Simulation summary

[BEEF-vdW] ZrOsSi in P-62m, #189, constrained to the ZrOsGe lattice: calculated VBM–CBM gap = 0.00 eV [experiment: unstrained ZrOsSi (Pnma): band gap = 0 eV (a metal, no gap)]
[PBEsol] YNi4Ge in Cmmm, #65: D(E) averaged from about 0.4 eV below to about 0.4 eV above EF = 0.673 states/eV per atom, maximum zone-centre phonon frequency ω_max of the modelled cell = 321.2 cm⁻¹
[LDA] Si5Sn in P3m1, #156: V/N = 21.5 A^3/atom
[LDA] RbScSe2 in R-3m, #166: stiffness matrix element C13 = 30.06 GPa, stiffness matrix element C33 = 92.64 GPa, stiffness matrix element C44 = 32.73 GPa, Poisson's ratio (Voigt–Reuss–Hill average) = 0.249, longitudinal sound velocity vl (polycrystalline) = 4.324 km/s, polycrystalline shear wave velocity = 2.502 km/s
[HSE06] Sr2H3F in Pn-3m: calculated VBM–CBM gap = 3.04 eV
[PET-MAD-S 1.6+D3(BJ) (machine-learned potential)] In3GaAs4 in Amm2, #38: E_form = -0.37 eV/atom
[SevenNet-0 (machine-learned potential)] Ga7AlN5As3 in P3m1, #156, ε_biax = -1.5% in the (0001) plane: V/N = 15.5 A^3/atom
[PBEsol] MgLu2Zn in P4/mmm, #123 (remark: without LO-TO splitting): highest Γ-point phonon frequency = 223 cm⁻¹
[MACE-MPA-0 (machine-learned potential)] CsGaSe2 in C2/c, at 1 GPa: V/N = 34.1 A^3/atom
[GAM] ScInAl2N4 in R3m, #160: E_form = -0.20 eV/atom
[HISS] Pb4MgS5 in R-3m, #166, external pressure of 0.5 GPa: V/N = 24.3 A^3/atom
[HSE06+D3(BJ)] alpha-oxygen in C2/m, #12, external pressure of 3 GPa: maximum local spin moment = 0.830 μ_B
[HSE06] YRhIn2 in Cmcm, #63 (remark: without LO-TO splitting): highest Γ-point phonon frequency = 178 cm⁻¹
[PBEsol] V3Cu2 in I4/mmm, #139, external pressure of 9 GPa: D(E) averaged from about 0.2 eV below to about 0.2 eV above EF = 0.701 states/eV per atom
[r2SCAN] CdBe2S2Se in Imm2, #44, -0.8% uniaxial strain parallel to [100] (remark: without LO-TO splitting): highest Γ-point phonon frequency = 560 cm⁻¹
[r2SCAN] MgBeZn4S6 in P3m1, #156: V/N = 19.2 A^3/atom
[PET-OMAD-S+D3(BJ) (machine-learned potential)] SrLuAuSTe2 in Cmcm, #63: softest optical mode frequency at q = 0 (negative if unstable) = 35.36 cm⁻¹
[PBEsol] Pb4Cu2SeTe5 in P3m1, #156: density = 8.496 g/cm^3, mean distance to the closest neighbouring atom = 2.941 Å, a-axis lattice constant = 4.234 Å, unit-cell parameter c = 21.06 Å, Cu-site bond length averaged over the 6 nearest neighbours = 2.772 Å
[LDA] LiZrIrPb in F-43m, #216: V/N = 16.9 A^3/atom
[PBEsol] Ba2Mn4Pb3Ge in Amm2 (remark: not the ground state; doubtful: the cell and its end members may not have kept one structure): alloy formation enthalpy from the I4/mmm parent compounds BaMn2Ge2 and BaMn2Pb2 = 14.68 meV per atom
[PBEsol] W2GeSi3 in P4mm, #99: E_form = -0.33 eV/atom
[HSE06] NiAu4Cu in P4/mmm: calculated VBM–CBM gap = 0.00 eV
[LDA+U] Mg6SiO8 in Fm-3m: electron effective mass m* = 0.39 mₑ
[HSE06] Sn7Si3 in R3m: E_form = 0.12 eV/atom
[r2SCAN] lanthanum fluoride selenide in R-3m, #166: density = 5.206 g/cm^3, mean distance to the closest neighbouring atom = 2.746 Å, a-axis lattice constant = 4.324 Å, unit-cell parameter c = 28.00 Å, Se-site bond length averaged over the 4 nearest neighbours = 2.997 Å
[OFR2] NiSn2 in Fm-3m: V/N = 19.9 A^3/atom
[PBEsol] Hf3Pt2 in P-3m1, #164: stiffness matrix element C33 = 148.9 GPa, stiffness matrix element C44 = 23.66 GPa, Poisson's ratio (Voigt–Reuss–Hill average) = 0.420, longitudinal sound velocity vl (polycrystalline) = 3.433 km/s, polycrystalline shear wave velocity = 1.276 km/s, elastic Debye temperature θD = 157.6 K
[HSE06+D3] Bi2OS2 in P4/nmm, #129, ε_biax = +3% in the (110) plane: a-axis lattice constant = 3.969 Å, unit-cell parameter c = 14.39 Å, density = 7.303 g/cm^3, mean distance to the closest neighbouring atom = 2.494 Å, shortest S–neighbor distance in the first coordination shell = 2.503 Å, distance from S to its farthest first-shell neighbor = 2.890 Å [experiment: unstrained Bi2OS2 (P4/nmm): a = 3.961, c = 13.808 Å (powder XRD)]
[PET-MAD-S 1.6 (machine-learned potential)] Ga2AlN2P in P3m1, #156: softest optical mode frequency at q = 0 (negative if unstable) = 59.37 cm⁻¹
[WC] anatase (titania), +1% uniaxial strain parallel to [110]: calculated minimum direct band gap = 2.368 eV [experiment: unstrained TiO2 (anatase, I41/amd): smallest direct gap = 3.5 eV]
[HSE06] Li4HF3 in Pm-3m, +0.75% shear strain between [110] and [001]: calculated minimum direct band gap = 8.599 eV, energy difference ΔE with respect to the unstrained lattice = 0.087 meV per atom, shear stress = 0.463 GPa
[PET-OMat-S (machine-learned potential)] La2CoNi5Cu4 in Cmmm, #65: polycrystalline shear modulus in the Voigt-Reuss-Hill approximation = 48.80 GPa, isotropic Young's modulus in the Voigt–Reuss–Hill (VRH) scheme = 128.8 GPa, maximum zone-centre phonon frequency ω_max of the modelled cell = 290.8 cm⁻¹, alloy formation enthalpy from the P6/mmm parent compounds LaNi3Cu2 and LaCo3Cu2 = 13.39 meV per atom, Poisson's ratio (Voigt–Reuss–Hill average) = 0.320, longitudinal sound velocity vl (polycrystalline) = 4.717 km/s